DFT results

We ran DFT (r2SCAN) on Mg$_6$GeO$_8$ (Fm$\bar{3}$m, cubic) and found that its volume per atom is 9.8 A^3/atom.

When Sb$_2$Se$_3$ (C2/m, monoclinic) is calculated with SCAN+rVV10, the volume per atom is 27.2 A^3/atom. Experiment gives Sb2Se3 (Pnma) a volume of 27.09 Å³/atom (diffraction).

We ran DFT (r2SCAN) on AgCl (P6$_3$mc, hexagonal) and found that its volume per atom is 26.7 A^3/atom. As measured, AgCl (Fm-3m) has a volume of 21.33 Å³/atom (diffraction).

We ran r2SCAN+SOC on SnHgS2 (P3m1) (remark: doubtful: it relaxed to a cell whose proportions differ from the given one's by over 8%) and found that its volume per atom is 27.9 A^3/atom.